hexagonal CdAg2 in P63/mmc, #194 | PET-MAD-S 1.6 (machine-learned potential) | volume 19.4 Å³ per atom
rhombohedral germanium monotelluride, (11-20) biaxial strain, ε = +1.6% | r2SCAN | energy relative to the unstrained cell 2.759 meV/atom | mean in-plane stress, positive in tension 1.052 GPa
trigonal TaSi7C4Ge4 in P3m1, #156 | SevenNet-l3i5 (machine-learned potential) | elastic constant C44 5.55 GPa
cubic Ga2PtLi in Fm-3m, #225 | PBEsol (remark: doubtful) | density 9.967 g/cm³
tetragonal V2Se5 in I4/mmm, #139, P = 1.5 GPa | PBE | lattice constant a 6.461 Å | lattice constant c 11.30 Å | density 3.498 g/cm³ | mean distance to the nearest neighbour 2.311 Å | mean distance from the Se site to its 2 nearest neighbours 2.334 Å
HfNb2Mo3N6 in P3m1 | PET-MAD-S 1.6 (machine-learned potential) | formation energy -0.88 eV per atom
orthorhombic HfSi2O6 in C222, #21 | MACE-MPA-0+D3(BJ) (machine-learned potential) | volume 16.9 Å³ per atom
tetragonal NbBiBa2O6 in P4/mmm, #123, P = 6 GPa | LAK | density of states within about 0.2 eV of the Fermi level 0.124 states/eV per atom
RhCuAl4 in P4/mmm, at 2.5 GPa | r2SCAN | calculated band gap 0.00 eV
wurtzite gallium(III) phosphide in P63mc, #186, (10-10) biaxial strain, ε = +1.6% | SevenNet-0 (machine-learned potential) | energy relative to the unstrained cell 4.054 meV/atom | mean in-plane stress, positive in tension 1.948 GPa
trigonal Zn2CaS2Se in P3m1, #156 | PBEsol | density 3.682 g/cm³ | mean distance to the nearest neighbour 2.388 Å | lattice constant a 4.004 Å | lattice constant c 10.20 Å | mean distance from the Ca site to its 4 nearest neighbours 2.664 Å
trigonal Mg8S7Se in P3m1, #156, uniaxial [0001] strain of +1%, laterally clamped | PBE | hole mass (harmonic mean over directions) 0.674 m_e
monoclinic WSnO5 in Cc, #9, -1% [010] uniaxial strain | AM05 (remark: doubtful) | electron effective mass 1.38 electron masses
hexagonal Zn2MgO3 in P63mc, #186 | r2SCAN (remark: doubtful: it includes the strain energy of another functional's geometry) | formation energy -2.08 eV per atom
15R-zinc sulphide in R3m, #160 | PBE | electron effective mass 0.16 electron masses; vs experiment: ZnS (phase not stated): electron mass = 0.28 m_e (300 K)
TaNbAsP in Cm, -0.75% biaxial strain in the (010) plane | PBE | density of states within about 0.2 eV of the Fermi level 0.159 states/eV per atom | energy relative to the unstrained cell 1.639 meV/atom | mean in-plane stress, positive in tension -1.987 GPa
cubic Ag2O in Pn-3m | PBE+SOC | lowest optical phonon at the zone centre (negative if imaginary) 30.85 cm⁻¹
trigonal Au3TlNI in P3m1, #156, cell parameters taken from CsAu3NI | PBEsol | mean distance to the nearest neighbour 2.373 Å | mean distance from the Tl site to its 12 nearest neighbours 3.555 Å
LaOBiSe2 in P4/nmm | r2SCAN+rVV10 | formation energy -1.94 eV per atom
orthorhombic TiZrBa2O6 in Pmm2, #25, +0.75% [001] uniaxial strain | PBEsol | electron effective mass 0.74 electron masses
MoSSe, free-standing 2D crystal | GFN1-xTB (tight binding) | mean in-plane Young's modulus of the sheet 76.28 N/m
alpha-silicon nitride in P31c, #159, (0001) biaxial strain, ε = -1% | PBE | hole mass (harmonic mean over directions) 1.496 m_e
simple cubic barium bismuthate | PBEsol | density 7.918 g/cm³ | mean distance to the nearest neighbour 2.359 Å | lattice constant a 4.357 Å | mean distance from the Bi site to its 6 nearest neighbours 2.178 Å; vs experiment: BaBiO3 (orthorhombic): density = 7.88 g/cm³
Cd2ZnS2Se in Imm2 | PBEsol | longest distance from Zn to its first shell of neighbours 2.456 Å
hexagonal NbCuK2O4 in P-6m2, #187 | MACE-MPA-0 (machine-learned potential) | formation energy -1.66 eV per atom
orthorhombic PbTiSr2O6 in Amm2, #38, cell parameters taken from Ba2TiPbO6 | r2SCAN | mean distance to the nearest neighbour 2.083 Å | mean distance from the Sr site to its 11 nearest neighbours 2.936 Å
Zn6S5Se in P3m1 | r2SCAN0 | calculated smallest direct gap 3.627 eV
GeSi5N8 in I-4, at 4 GPa | GFN1-xTB (tight binding) | volume 10.4 Å³ per atom
LiGaO2 in P4/mmm | PBE+D3 (remark: doubtful) | hole mass (harmonic mean over directions) 1.220 m_e
rhombohedral AgInTe2 (silver indium telluride) in R3m, #160, (11-20) biaxial strain, ε = +1.6% | vdW-DF-cx | volume 34.1 Å³ per atom; vs experiment: unstrained AgInTe2 (I-42d): volume = 33.02 Å³/atom (diffraction)
monoclinic Pd2Pt2GeSi3 in Pm, #6 | MACE-MPA-0 (machine-learned potential) (remark: without LO-TO splitting) | highest zone-center phonon 338 cm⁻¹
w-aluminum nitride, -0.5% [1-100] uniaxial strain | PBEsol | lattice constant a 3.103 Å | lattice constant c 4.989 Å | density 3.261 g/cm³ | mean distance to the nearest neighbour 1.888 Å | shortest distance from Al to its first shell of neighbours 1.888 Å | longest distance from Al to its first shell of neighbours 1.903 Å; vs experiment: unstrained AlN (2H, P63mc): density = 3.26 g/cm³; unstrained AlN (wurtzite, P63mc): a = 3.111, c = 4.978 Å (bulk macrocrystals)